DFT results

Crystal	Space group	System	Theory	Result	lab value
CoFe intermetallic	No. 166	(10-10) slab, film 4.3 angstroms in thickness	DFT-PBEsol	mean nearest-neighbour (NN) spacing 2.341 Å; extent of the slab's atomic coordinates along the surface normal 3.565 Å; separation of the closest pair of atoms 2.277 Å	-
B2 nickel monoaluminide	-	(110) slab, film 8.1 angstroms in thickness	DFT-PBE	E_vac − EF 4.56 eV	work function 4.8 eV (single crystal, (110) face)